DFT (r2SCAN) run on GeS2 (I-42d) finished: r2SCAN electronic dielectric constant = 5.32
DFT (r2SCAN) run on potassium auride oxide (K3AuO) (No. 221) finished: r2SCAN electronic dielectric constant = 4.36
DFT (r2SCAN) run on CsHfO3Tl (No. 63) finished: r2SCAN electronic dielectric constant = 3.63
DFT (r2SCAN) run on BiTe3Y (No. 160) finished: r2SCAN electronic dielectric constant = 13.20
DFT (r2SCAN) run on AsBaK (No. 194) finished: r2SCAN electronic dielectric constant = 7.16
DFT (r2SCAN) run on Na2O4TiZn (No. 20) finished: r2SCAN electronic dielectric constant = 3.05
DFT (r2SCAN) run on bismuth oxyselenide (Bi2O2Se) (No. 164) finished: r2SCAN electronic dielectric constant = 10.66; vs measured: Bi2O2Se (I4/mmm): electronic permittivity = 13.3 (single crystal, in the basal plane, infrared reflectivity fit)
DFT (r2SCAN) run on KClO4 (Pnma) finished: r2SCAN electronic dielectric constant = 2.19
DFT (r2SCAN) run on LuNaSe2 (No. 166) finished: r2SCAN electronic dielectric constant = 5.49
DFT (r2SCAN) run on chalcopyrite CuGaSe2 (I-42d) finished: r2SCAN electronic dielectric constant = 9.44; vs measured: electronic permittivity = 7.3 (298 K, from refractive index squared)
DFT (r2SCAN) run on lithium metaphosphate (LiPO3) (No. 39) finished: r2SCAN electronic dielectric constant = 2.29
DFT (r2SCAN) run on Li3CuO2 (Ibam) finished: r2SCAN electronic dielectric constant = 4.08
DFT (r2SCAN) run on F5LiTe (No. 85) finished: r2SCAN electronic dielectric constant = 2.31
DFT (r2SCAN) run on I-copper tungsten sulfide finished: r2SCAN electronic dielectric constant = 6.31
DFT (r2SCAN) run on O7Pb2Y2 (No. 227) finished: r2SCAN electronic dielectric constant = 5.02
DFT (r2SCAN) run on Ba2B6O11 (Fdd2) finished: r2SCAN electronic dielectric constant = 2.90
DFT (r2SCAN) run on NbSe2Br2 (C2/m) finished: r2SCAN electronic dielectric constant = 6.27
DFT (r2SCAN) run on AlF6Li2Na (No. 146) finished: r2SCAN electronic dielectric constant = 1.91
DFT (r2SCAN) run on zircon-type hafnium(IV) silicate finished: r2SCAN electronic dielectric constant = 3.70; vs measured: HfSiO4 (phase not stated): electronic permittivity = 3.8
DFT (r2SCAN) run on Hg3S2 (No. 154) finished: r2SCAN electronic dielectric constant = 9.77
DFT (r2SCAN) run on Mg2N3Nb (No. 63) finished: r2SCAN electronic dielectric constant = 6.08
DFT (r2SCAN) run on CaP2Zn2 (No. 164) finished: r2SCAN electronic dielectric constant = 9.66
DFT (r2SCAN) run on Ca3Mg3N4 (P3m1) finished: r2SCAN electronic dielectric constant = 5.58
DFT (r2SCAN) run on BBeF5 (No. 62) finished: r2SCAN electronic dielectric constant = 1.81